Computed values

MgInGaO₄ (#160) by GGA-PBEsol (remark: without LO-TO splitting) -> top zone-centre optical mode 645 1/cm
B1 LiCl, -1% uniaxial strain along [111] by BLYP (remark: without LO-TO splitting) -> top zone-centre optical mode 125 1/cm; vs measured: LiCl (Fm-3m): highest zone-centre phonon = 201 cm⁻¹ (film, far-infrared transmission)
ordered MgTe₀.₂₅Se₀.₇₅ (#215) by GGA-PBEsol (remark: without LO-TO splitting) -> top zone-centre optical mode 312 1/cm
CdPbSe₂ (#166) by MACE-MPA-0 (machine-learned potential) (remark: without LO-TO splitting) -> top zone-centre optical mode 140 1/cm